{"formula": "Mg3SeO2", "sg": "#36", "xc": "PBEsol", "cell volume per atom [Å³/atom]": 15.2}
{"formula": "Ga3AlP2As2", "sg": "R3m", "case": "+3% biaxial strain in the (11-20) plane", "xc": "LDA", "cell volume per atom [Å³/atom]": 21.9}
{"formula": "SrPt2SiAl", "sg": "#119", "xc": "MS0", "cell volume per atom [Å³/atom]": 19.1}
{"formula": "Ca3SiO", "sg": "#221", "xc": "BEEF-vdW", "cell volume per atom [Å³/atom]": 21.2, "measured": "Ca3SiO (Pnma): volume 20.98 Å³/atom (diffraction)"}
{"formula": "beryllium sulfide", "sg": "#164", "xc": "optB86b-vdW", "cell volume per atom [Å³/atom]": 15.7}
{"formula": "calcium ferrate(VI)", "sg": "#88", "xc": "r²SCAN+rVV10", "cell volume per atom [Å³/atom]": 12.0}
{"formula": "Sc3InN4", "sg": "#123", "case": "+1.5% strain applied along the [001] axis", "xc": "MACE-MPA-0 (machine-learned potential)", "cell volume per atom [Å³/atom]": 12.0}
{"formula": "Mg2Sn2P3Sb", "sg": "#5", "xc": "HSE06", "cell volume per atom [Å³/atom]": 27.0}
{"formula": "dicobalt silicide", "sg": "#225", "xc": "PBEsol", "cell volume per atom [Å³/atom]": 11.8, "measured": "Co2Si (Pnma): volume 10.89 Å³/atom (diffraction)"}
{"formula": "ZrNiCuAl", "sg": "P-3m1", "xc": "HSE06", "cell volume per atom [Å³/atom]": 14.9}
{"formula": "MoNiAl2", "sg": "#99", "xc": "PET-OMat-S (machine-learned potential)", "cell volume per atom [Å³/atom]": 14.2}
{"formula": "YAlSi", "sg": "#187", "xc": "PET-OMat-S (machine-learned potential)", "cell volume per atom [Å³/atom]": 20.1, "measured": "YAlSi (Cmcm): volume 19.57 Å³/atom (diffraction)"}
{"formula": "Ga4P3As", "sg": "#215", "xc": "GFN1-xTB (tight binding)", "cell volume per atom [Å³/atom]": 22.8}
{"formula": "Ba2HgAuAs2", "sg": "#187", "xc": "PBEsol", "cell volume per atom [Å³/atom]": 27.8}
{"formula": "Zn5S4Te", "sg": "R3m", "case": "at 1.5 GPa", "xc": "HSE06", "cell volume per atom [Å³/atom]": 21.2}
{"formula": "TiAu5", "sg": "Cmmm", "xc": "r²SCAN+rVV10", "cell volume per atom [Å³/atom]": 17.0}
{"formula": "LT-zirconium molybdate", "xc": "PET-MAD-S 1.6 (machine-learned potential)", "cell volume per atom [Å³/atom]": 18.1, "measured": "volume 17.87 Å³/atom (diffraction)"}
{"formula": "Ca2CdI6", "sg": "C2/m", "xc": "LDA", "cell volume per atom [Å³/atom]": 36.4}
{"formula": "GaAlO3", "sg": "#31", "xc": "BLYP", "cell volume per atom [Å³/atom]": 14.8}
{"formula": "GaCuO2", "sg": "C2/m", "xc": "MACE-MPA-0 (machine-learned potential)", "cell volume per atom [Å³/atom]": 11.5, "measured": "GaCuO2 (R-3m): volume 11.32 Å³/atom (diffraction)"}
{"formula": "Cd3SnSe2Te2", "sg": "#42", "xc": "MACE-MPA-0 (machine-learned potential)", "cell volume per atom [Å³/atom]": 27.7}
{"formula": "Pb3SnSe4", "sg": "#166", "xc": "optB88-vdW", "cell volume per atom [Å³/atom]": 29.3}
{"formula": "LaRhP", "sg": "#109", "xc": "MACE-MPA-0 (machine-learned potential)", "cell volume per atom [Å³/atom]": 20.5}
{"formula": "GeSb2Se2Te2", "sg": "R-3m", "xc": "HSE06", "cell volume per atom [Å³/atom]": 27.0}